Computed values

compound  space group  method  result  measured
CuNbO3  R-3c  hybrid DFT (HSE06)  calculated least direct gap 1.44 eV; calculated band gap with spin-orbit coupling 1.37 eV  CuNbO3 (C2/m): smallest direct gap 2.09 eV (powder, diffuse reflectance); CuNbO3 (C2/m): band gap 2.0 eV
orthorhombic lanthanum disulphide  -  hybrid DFT (HSE06)  calculated least direct gap 1.89 eV; calculated band gap with spin-orbit coupling 1.30 eV  -
SrP7  P21/c  hybrid DFT (HSE06)  calculated least direct gap 1.96 eV; calculated band gap with spin-orbit coupling 1.69 eV  -
CaAcTcN4  P21/m  hybrid DFT (HSE06)  calculated least direct gap 2.66 eV; calculated band gap with spin-orbit coupling 2.53 eV; calculated least direct gap with spin-orbit coupling 2.66 eV  -
RbTlGe2Br6  C2/c  r2SCAN+rVV10  calculated least direct gap 3.51 eV; calculated band gap with spin-orbit coupling 3.31 eV  -
Tutton salt Tl2Mg(SO4)2·6H2O  -  hybrid DFT (HSE06)  calculated least direct gap 6.13 eV; calculated band gap with spin-orbit coupling 5.80 eV; calculated least direct gap with spin-orbit coupling 5.83 eV  -
C7H3NO6U  P21/c  hybrid DFT (HSE06)  calculated least direct gap 4.22 eV; calculated band gap with spin-orbit coupling 4.02 eV; calculated least direct gap with spin-orbit coupling 4.02 eV  -
C16H10N4O2  P-1  r2SCAN+rVV10  calculated least direct gap 3.26 eV  -
CsTlBr4  P212121  hybrid DFT (HSE06)  calculated least direct gap 2.87 eV; calculated band gap with spin-orbit coupling 2.78 eV; calculated least direct gap with spin-orbit coupling 2.78 eV  -
LiMg2TcN4  Pmn21  hybrid DFT (HSE06)  calculated least direct gap 3.26 eV; calculated band gap with spin-orbit coupling 3.17 eV  -
LaBiO3  Pnma  hybrid DFT (HSE06)  calculated least direct gap 3.86 eV; calculated band gap with spin-orbit coupling 3.55 eV; calculated least direct gap with spin-orbit coupling 3.58 eV  -
RbLiNpBr5  C2/c  r2SCAN+U  calculated least direct gap 2.82 eV; calculated band gap with spin-orbit coupling 2.68 eV  -
Cs2Bi2USe6  C2/m  hybrid DFT (HSE06)  calculated least direct gap 2.46 eV  -
rhombohedral cerium oxide fluoride  -  hybrid DFT (HSE06)  calculated least direct gap 3.60 eV  -
La3AuSiSe7  P63  r2SCAN+rVV10  calculated least direct gap 1.98 eV; calculated band gap with spin-orbit coupling 1.72 eV  -
BaGdCl5  C2/c  hybrid DFT (HSE06)  calculated least direct gap 5.23 eV  -